How well do first-principles methods describe BaCr2O4 (Pmmn)?

Volume: experiment: 13.37 Å³/atom (diffraction) | calculated: r2SCAN+U 13.48 Å³/atom; HSE 13.37 Å³/atom; r²SCAN 13.4 Å³/atom